{"compound": "titanium monoboride", "space_group": "Pnma, #62", "system": "(010) slab, film 7.6 angstroms in thickness", "method": "DFT (r2SCAN)", "density of states within about 0.2 eV of the Fermi level [states/eV per atom]": 0.566}
{"compound": "Ba2PCl", "space_group": "R-3m", "system": "(11-20) surface, 6.8 Å film", "method": "DFT-LDA", "ionization energy [eV]": 3.13}
{"compound": "HInO2", "space_group": "Pmn21, #31", "method": "PBE+D4", "computed smallest direct gap [eV]": 1.745, "expt.": "optical gap 3.7 eV (at an unstated temperature, by diffuse reflectance, on a powder)"}
{"compound": "Ni4Pd", "space_group": "R-3m, #166", "method": "DFT (r2SCAN)", "density of states within about 0.2 eV of the Fermi level [states/eV per atom]": 1.253, "spin polarisation near the Fermi level [%]": -74.68, "largest spin moment on one atom [μB]": 0.881}
{"compound": "orthorhombic tridymite (SiO2)", "space_group": "C2221", "system": "(110) surface, 4.4 Å film", "method": "r²SCAN+rVV10", "ionization energy [eV]": 8.74, "expt.": "SiO2 (amorphous): ionisation energy 9.4 eV"}
{"compound": "WMoS2Te2", "space_group": "P3m1", "system": "neutral W-on-Mo antisite (next to 3 S and 3 Te), 36-atom cell, from the pure elements", "method": "SevenNet-0 (machine-learned potential)", "remark": "doubtful: it includes the strain energy of another functional's geometry", "formation energy [eV]": 0.27}
{"compound": "Ti3CN2", "space_group": "Immm, #71", "system": "neutral vacancy on the titanium sublattice (V_Ti) (site 1 of 2), supercell size: 30 atoms, reference: pure elements", "method": "DFT (r2SCAN)", "remark": "doubtful: it includes the strain energy of another functional's geometry", "formation energy [eV]": 4.59}
{"compound": "MoW2GeSi5", "space_group": "Cm, #8", "system": "(010) slab, film 4.6 angstroms in thickness", "method": "DFT (PBE)", "surface energy [J/m2]": 2.02}
{"compound": "ordered InAlSe1.5Te1.5", "space_group": "Pm, #6", "method": "PBE+D4", "density of states within about 0.2 eV of the Fermi level [states/eV per atom]": 0.098}
{"compound": "Mn2RuPtP2", "space_group": "Pmn21", "system": "(100) surface, 7.3 Å film", "method": "DFT (PBEsol)", "mean distance to the nearest neighbour [Å]": 2.312, "distance between the film's outermost nuclei [Å]": 6.140, "shortest distance between two atoms [Å]": 2.267}
{"compound": "TaPO5", "space_group": "C2/c, #15", "method": "MACE-MPA-0 (machine-learned potential)", "volume [Å³/atom]": 13.5, "expt.": "TaPO5 (P21/c): volume 14.08 Å³/atom (diffraction)"}
{"compound": "ordered Zr0.5Ti0.5C", "space_group": "Pmmn, #59", "system": "(010) slab, film 6.8 angstroms in thickness", "method": "DFT (PBEsol)", "density of states within about 0.2 eV of the Fermi level [states/eV per atom]": 0.187}
{"compound": "B20 manganese monosilicide", "method": "DFT (PBEsol)", "volume [Å³/atom]": 11.2, "expt.": "volume 11.82 Å³/atom (diffraction)"}
{"compound": "Mg", "space_group": "Fm-3m", "system": "(311) surface, 8.1 Å film", "method": "DFT (PBEsol)", "density of states within about 0.2 eV of the Fermi level [states/eV per atom]": 0.484}
{"compound": "CsO", "space_group": "Immm", "system": "(010) surface, 12.7 Å film", "method": "CHGNet 0.3.0 (machine-learned potential)", "surface energy [J/m2]": 0.04}
{"compound": "rutile SnO2", "space_group": "P42/mnm", "system": "(110) surface, 10.1 Å film", "method": "DFT (PBEsol)", "ionization energy [eV]": 7.31, "expt.": "SnO2 (P42/mnm): ionisation energy 8.6 eV"}
{"compound": "TaTiSi2", "space_group": "Immm, #71", "system": "(100) slab, film 3.6 angstroms in thickness", "method": "DFT-LDA", "remark": "doubtful", "density of states within about 0.2 eV of the Fermi level [states/eV per atom]": 1.004}
{"compound": "ordered GaAs0.2Sb0.8", "space_group": "Cm, #8", "system": "(010) slab, film 6.4 angstroms in thickness", "method": "DFT-LDA", "work function [eV]": 4.77}
{"compound": "Na2BrF", "space_group": "P4/mmm, #123", "method": "DFT (PBE)", "bulk modulus [GPa]": 25}
{"compound": "ordered Hf0.5Zr0.5O2", "space_group": "P-4m2, #115", "system": "neutral vacancy on the oxygen sublattice (V_O) (next to 2 Hf), supercell size: 24 atoms, reference: pure elements", "method": "DFT (PBEsol)", "formation energy [eV]": 6.29}
{"compound": "Cd4SnSiO8", "space_group": "P2/m", "method": "SevenNet-l3i5 (machine-learned potential)", "formation energy [eV/atom]": -1.45}
{"compound": "GST124", "space_group": "R3m, #160", "method": "rev-vdW-DF2", "lattice constant a [Å]": 4.282, "lattice constant c [Å]": 41.22, "density [g/cm³]": 6.289, "mean distance to the nearest neighbour [Å]": 2.993, "mean spacing of the layers [Å]": 13.74, "expt.": "GeSb2Te4 (stable, layered, R-3m): density 6.467 g/cm³ (calculated from lattice parameters)"}
{"compound": "TiSiC2", "space_group": "P3m1", "system": "(11-20) surface, 4.8 Å film", "method": "DFT (PBE)", "surface energy [J/m2]": 2.09}
{"compound": "Ca2TiGeN4", "space_group": "I-4", "method": "DFT (PBEsol)", "highest zone-centre vibration of the computed cell [cm⁻¹]": 787.1, "energy of mixing from CaGeN2 and CaTiN2 in the I-42d structure [meV/atom]": 35.04, "hole mass (harmonic mean over directions) [m_e]": 1.973}
{"compound": "SnAlNb6", "space_group": "Pm-3, #200", "method": "DFT (PBEsol)", "density of states within about 0.4 eV of the Fermi level [states/eV per atom]": 1.190, "highest zone-centre vibration of the computed cell [cm⁻¹]": 282.0}
{"compound": "ZrSiC2", "space_group": "P3m1, #156", "system": "lanthanum replacing zirconium (La_Zr) (site 1 of 2), site fraction 1/8", "method": "MACE-MPA-0 (machine-learned potential)", "substitution energy [eV]": 2.02}
{"compound": "4H-germanium", "system": "(0001) slab, 20.0 Å layer with hydrogen surface passivation", "method": "DFT (r2SCAN)", "electron affinity [eV]": 3.95}
{"compound": "ordered TiGe0.5Si1.5", "space_group": "C222, #21", "system": "neutral germanium antisite on the silicon site (Ge_Si) (next to 3 Ge, 6 Si and 5 Ti), 24-atom simulation cell", "method": "DFT (r2SCAN)", "density of states within about 0.4 eV of the Fermi level [states/eV per atom]": 0.326}
{"compound": "Zn2CdS3", "space_group": "Cmc21", "method": "DFT (PBEsol)", "remark": "doubtful: it includes the strain energy of another functional's geometry", "energy of mixing from CdS and ZnS in the P63mc structure [meV/atom]": 2.845}
{"compound": "hexagonal gallium nitride", "method": "HSE06@PBE", "computed widest gap near the Fermi level [eV]": 3.214, "computed gap between filled and empty levels [eV]": 3.214, "expt.": "band gap 3.4 eV (hexagonal)"}
{"compound": "trigonal Te", "space_group": "P3121", "system": "(0001) surface, 4.0 Å film", "method": "DFT (PBEsol)", "surface energy [J/m2]": 0.62}
{"compound": "zinc-blende aluminum nitride", "system": "neutral vacancy on the aluminum sublattice (V_Al), 54-atom simulation cell", "method": "PBE0@PBE", "computed widest gap near the Fermi level [eV]": 1.843, "computed gap between filled and empty levels [eV]": 1.040, "net spin moment of the cell [μB]": 2.999, "largest spin moment on one atom [μB]": 0.225, "expt.": "undoped AlN (zincblende, F-43m): band gap 5.34 eV"}